r2SCAN+rVV10 gives orthorhombic IPdSb in Pca2<sub>1</sub>, No. 29 (under biaxial strain of -4.5% in the (001) plane) a calculated band gap of 0.00 eV. GGA-PBE predicts that tetragonal AgCuSn in I4/mmm, No. 139 (-1% uniaxial deformation along [110]) has a V/N of 19.0 Å3/atom. LDA gives hexagonal HfMn<sub>2</sub> in P6<sub>3</sub>/mmc, No. 194 a V/N of 13.1 Å3/atom. Experiment gives it a volume of 14.79 Å³/atom (diffraction). r²SCAN predicts that tetragonal IPW<sub>4</sub> in P4mm, No. 99 (remark: doubtful) has a DOS near E<sub>F</sub> (about ±0.2 eV) of 0.580 states/eV per atom. MACE-MPA-0 (machine-learned potential) predicts that Zr3Ti2N5 in C2/m has a lowest ω<sub>opt</sub>(Γ) (< 0 if imaginary) of 90.69 cm⁻¹. PBE+D3(BJ) gives Ti2S2SeTe in P3m1 a V/N of 20.6 Å3/atom. GGA-PBE gives GaAlP2 in P3m1 (+1.6% uniaxial strain along [0001]) a lowest ω<sub>opt</sub>(Γ) (< 0 if imaginary) of 93.92 cm⁻¹. PET-OMat-S (machine-learned potential) predicts that monoclinic GeSi<sub>3</sub>TaTi<sub>3</sub> in Pm, No. 6 has a lowest ω<sub>opt</sub>(Γ) (< 0 if imaginary) of 121.0 cm⁻¹. PET-OMAD-S (machine-learned potential) gives monoclinic ordered Ga<sub>0.8</sub>Al<sub>0.2</sub>P<sub>0.6</sub>As<sub>0.4</sub> in Cm, No. 8 a bulk elastic modulus of 73 GPa. PBE+D3(BJ) predicts that orthorhombic ordered Sn<sub>0.25</sub>Si<sub>0.75</sub>C in Pmm2, No. 25 has a directionally averaged hole effective mass (harmonic mean) of 0.596 m_e. HSE06@PBE predicts that trigonal ordered W<sub>0.5</sub>Mo<sub>0.5</sub>S<sub>0.5</sub>Se<sub>1.5</sub> in P3m1, No. 156 (shear strain of +3% between the [1-100] and [11-20] directions) has a calculated min. direct gap of 2.048 eV. GGA-PBEsol gives rhombohedral HfO<sub>6</sub>Sc<sub>2</sub>Sr in R32, No. 155 a directionally averaged hole effective mass (harmonic mean) of 0.810 m_e. GGA-PBE predicts that antiperovskite AlCMn<sub>3</sub> (at the lattice parameters of Mn<sub>3</sub>GaC) has a net magnetic moment μ of 0.79 μB per atom. As measured, unstrained AlCMn3 (Pm-3m) has a saturation moment per atom of 0.726 μB (powder, 77 K, Faraday balance). GGA-PBEsol predicts that TaNb3O8 in Pmmm has a V/N of 11.7 Å3/atom. LDA predicts that trigonal ordered Ge<sub>0.5</sub>Sn<sub>0.5</sub>TaC in P3m1, No. 156 (under biaxial strain of +1% in the (0001) plane) has a DOS near E<sub>F</sub> (about ±0.2 eV) of 0.577 states/eV per atom, a total energy per atom referenced to zero strain of 2.293 meV atom⁻¹ and an average in-plane stress (tensile positive) of 2.254 GPa. PET-OMAD-S (machine-learned potential) predicts that monoclinic AsIn<sub>3</sub>NP in Cm, No. 8 (+1.6% uniaxial deformation along [001]) has a V/N of 22.5 Å3/atom. MACE-MPA-0 (machine-learned potential) gives TiW2Al in Fm-3m a V/N of 15.6 Å3/atom. r2SCAN+rVV10 predicts that orthorhombic Si<sub>6</sub>Ta<sub>2</sub>V in C222, No. 21 has a DOS near E<sub>F</sub> (about ±0.2 eV) of 0.364 states/eV per atom. GGA-PBEsol gives FeSi-type RuSi in P2<sub>1</sub>3, No. 198 (under biaxial strain of +1% in the (001) plane) a V/N of 13.0 Å3/atom. LDA gives CuAu-ordered GaAlAs2 in P-4m2 (-1% biaxial strain in the (001) plane) a V/N of 22.0 Å3/atom. r²SCAN predicts that Ti2WMoSi4 in Pmm2 has a DOS near E<sub>F</sub> (about ±0.2 eV) of 0.384 states/eV per atom. LDA predicts that tetragonal NbO<sub>6</sub>Pb<sub>2</sub>Ti in P4/mmm, No. 123 has a DOS near E<sub>F</sub> (about ±0.2 eV) of 0.243 states/eV per atom. GGA-PBEsol gives hexagonal Au<sub>2</sub>Bi in P6<sub>3</sub>/mmc, No. 194 an enthalpy of formation of 0.13 eV atom⁻¹. GGA-PBE gives MgCo2Sn2S2 in C2/m (-4.5% biaxial strain in the (001) plane) a V/N of 16.9 Å3/atom. LDA predicts that orthorhombic Co<sub>3</sub>Mn<sub>5</sub>N<sub>2</sub> in Pmm2, No. 25 (shear strain of +3.6% between the [010] and [100] directions) (remark: doubtful) has a calculated band gap of 0.00 eV. PBE+D3(BJ) gives monoclinic ordered Cd<sub>0.5</sub>Zn<sub>0.5</sub>Cl<sub>2</sub> in C2/m, No. 12 a shortest Cd nearest-neighbour distance of 2.634 Å and a distance from Cd to its farthest first-shell neighbor of 2.637 Å. PW91 predicts that monoclinic As<sub>2</sub>Li<sub>3</sub>O<sub>6</sub>Sb in C2/m, No. 12 has a conduction-band effective mass of 0.41 m_e. rSCAN predicts that cubic CTi<sub>3</sub>Tl in Pm-3m, No. 221 has a calculated band gap of 0.00 eV. GGA-PBE predicts that rhombohedral Mg<sub>5</sub>S<sub>6</sub>Zn in R3, No. 146 has an enthalpy of formation of -1.33 eV atom⁻¹. BLYP gives orthorhombic BiCuS<sub>3</sub>Sr in Cmcm, No. 63 (remark: doubtful) a conduction-band effective mass of 0.36 m_e. PBE+D3(BJ) predicts that trigonal ordered MoS<sub>0.25</sub>Se<sub>1.25</sub>Te<sub>0.5</sub> in P3m1, No. 156 (+1.6% biaxial strain parallel to (0001), zero out-of-plane strain) (remark: doubtful: the gap is so narrow that the bands may be inverted) has a conduction-band effective mass of 0.76 m_e. GGA-PBE gives Sb4GaVO10 in Cm (-0.8% biaxial strain in the (001) plane) (remark: doubtful) a conduction-band effective mass of 3.37 m_e.